anti-ThCr2Si2-type Gd2BiO2: theory against experiment

Curie-Weiss temperature
- measured: -25 K (ThCr2Si2 type)
- calculated, r²SCAN: -37 K

Néel temperature
- measured: 10.1 K (ThCr2Si2 type)
- calculated, r²SCAN: 16 K

Lattice constant c
- measured: 13.42 Å (powder)
- calculated, PBEsol: 13.49 Å